formula & space group & theory & remark & result & measured \\
\hline
TlI & P63/mmc & HSE06 hybrid DFT & - & theoretical least direct gap 3.43 eV & TlI (Cmcm): band gap = 2.8 eV \\
monoclinic mercury(II) bromide iodide & Pc & r2SCAN+D4 & - & theoretical least direct gap 2.49 eV & HgIBr (alloy, Cmc21): band gap = 2.7 eV (approximate absorption edge from UV-vis diffuse reflectance) \\
triclinic TlAlSi$_{2}$Te$_{6}$ & P1 & HSEsol & - & theoretical least direct gap 2.26 eV; density 5.37 g/cm³; energy above competing phases 14 meV/atom & - \\
KO3 & Imm2 & HSE06 hybrid DFT & - & theoretical least direct gap 3.44 eV; density 1.89 g/cm³ & - \\
Sn2P2Se6 & R-3 & HSE06+D3 & - & theoretical least direct gap 1.66 eV; density 4.98 g/cm³; energy above competing phases 52 meV/atom & Sn2P2Se6 (phase not stated): density = 5.11 g/cm³ (monoclinic); Sn2P2Se6 (Pc): band gap = 2.0 eV (77 K) \\
monoclinic Sm(OH)S·H$_{2}$O & Cm & vdW-DF-cx & 4f levels left out & theoretical least direct gap 3.56 eV & - \\
rhombohedral potassium dichloroargentate & R-3m & r2SCAN+rVV10 & - & theoretical least direct gap 3.21 eV & - \\
monoclinic InTiBr$_{3}$ & C2/m & r2SCAN+U+rVV10 & - & theoretical least direct gap 1.62 eV & - \\
triclinic Li$_{2}$Co(SO$_{4}$)F$_{2}$ & P-1 & r2SCAN meta-GGA & - & theoretical least direct gap 1.84 eV & - \\
monoclinic LaNI & C2/m & r2SCAN+rVV10 & - & theoretical least direct gap 1.13 eV & - \\
rhombohedral cesium hexafluorobismuthate & R-3 & HSE06 hybrid DFT & - & theoretical least direct gap 5.56 eV & - \\
NaSrPtH3 & P63/mmc & HSE06 hybrid DFT & - & theoretical least direct gap 1.82 eV; density 5.69 g/cm³; energy above competing phases 52 meV/atom & - \\